Computed values

| Formula | Symmetry | Case | Method | Remark | Result | experiment |
|---|---|---|---|---|---|---|
| GaAlP2 | P3m1 | - | GGA-PBEsol | - | lowest optical phonon at the zone centre (negative if imaginary) 86.48 cm⁻¹; mean lattice thermal conductivity at 300 K 49.28 W/(m K); lattice thermal conductivity across the c axis at 300 K 52.56 W/(m K); lattice thermal conductivity along the c axis at 300 K 42.71 W/(m K); mean lattice thermal conductivity at 300 K with a single isotope of each element 50.37 W/(m K) | - |
| AlInSSe | Pm, #6 | - | PBEsol+D3(BJ) | - | mean electron mass 0.21 electron masses | - |
| Rh4V | I4/m, #87 | - | GGA-PBEsol | - | elastic constant C33 391.9 GPa; elastic constant C44 192.9 GPa; Poisson's ratio (Hill average) 0.284; longitudinal speed of sound in a polycrystal 6.418 km/s; transverse speed of sound in a polycrystal 3.525 km/s; elastic Debye temperature 493.3 K | - |
| Be2Hg5Te7 | R3m | - | PET-OMat-S (machine-learned potential) | - | elastic constant C44 14.77 GPa; Poisson's ratio (Hill average) 0.318; longitudinal speed of sound in a polycrystal 2.849 km/s; transverse speed of sound in a polycrystal 1.472 km/s; elastic Debye temperature 153.3 K | - |
| EuAs2O4I | P4/mmm | - | GGA-PBEsol | - | net moment 0.77 μB per atom | - |
| Br6MgV2 | C2/m, #12 | cell parameters taken from MgV2Cl6 | LDA | - | largest spin moment on one atom 3.097 μB | - |
| Bi2Mg6NP | Fm-3m, #225 | - | GAM | - | volume 20.7 Å³ per atom | - |
| MgGa2S4 (magnesium gallium sulfide) | P-42m, #111 | - | PBEsol+D3 | - | energy of formation -1.04 eV per atom | - |
| GeLa2PTe2Y2 | P2/m, #10 | - | HSE | - | energy of formation -1.63 eV per atom | - |
| Lu3Ru2In | P4/mmm | - | GGA-PBEsol | - | volume 19.9 Å³ per atom | - |
| AuPd2V | P4/mmm, #123 | - | HISS+SOC | - | density of states within about 0.2 eV of the Fermi level 0.432 states/eV per atom; mean Fermi velocity 6.410 10⁵ m/s; elastic constant C11 288.4 GPa; elastic constant C12 80.66 GPa; elastic constant C13 124.7 GPa; elastic constant C33 238.9 GPa | - |
| NiAs-type palladium monotelluride | - | +1.2% strain applied along the [1-100] axis | PET-OMat-S (machine-learned potential) | - | lowest optical phonon at the zone centre (negative if imaginary) 63.74 cm⁻¹ | - |
| InIrLiNb | F-43m, #216 | - | PET-OMat-S (machine-learned potential) | without LO-TO splitting | top optical phonon 388 cm⁻¹ | - |
| Cs3PS3 | R3m, #160 | +0.75% strain applied along the [1-100] axis | LDA | - | volume 30.5 Å³ per atom | - |
| Al2As3In6P5 | Cm, #8 | - | r2SCAN+SOC | - | energy of formation -0.45 eV per atom | - |
| S2Se4Sn3 | P-3m1, #164 | (0001)-plane biaxial strain: +4.5% | rVV10 | doubtful: it relaxed to a cell whose proportions differ from the given one's by over 8% | volume 26.5 Å³ per atom | - |
| InN4ScY2 | Cmmm, #65 | (001)-plane biaxial strain: +2.4% | WC | - | calculated band gap 0.63 eV | - |
| InLaS2 | R-3m, #166 | - | GGA-PBEsol | - | static permittivity 29.3 | - |
| Hf2IrSi2 | Immm | - | GGA-PBEsol | - | volume 16.0 Å³ per atom | - |
| Ag2Sb2Sn | R-3m, #166 | - | HSE | doubtful: it includes the strain energy of another functional's geometry | energy of formation 0.18 eV per atom | - |
| CaIrO3-type magnesium metasilicate | - | -1% strain applied along the [010] axis | r²SCAN | - | lowest optical phonon at the zone centre (negative if imaginary) 214.9 cm⁻¹; mean electronic relative permittivity 3.181; long-wavelength refractive index (mean over directions) 1.784 | unstrained MgSiO3 (Pbca): electronic permittivity = 2.76 (along a, 60 K, polarised infrared reflectance); unstrained MgSiO3 (enstatite): refractive index = 1.65 (approximate average index) |
| BaHSI | P63mc | - | WC | doubtful | hole mass (harmonic mean over directions) 2.496 m_e | - |
| HfTiSi | Fmmm | - | SOGGA | - | density of states within about 0.2 eV of the Fermi level 0.498 states/eV per atom | - |
| K2PdS2 | Immm, #71 | - | PBEsol+DMFT | - | largest lasting moment of a d shell in the paramagnet 0.000 μB; largest instantaneous moment of a d shell 0.763 μB | - |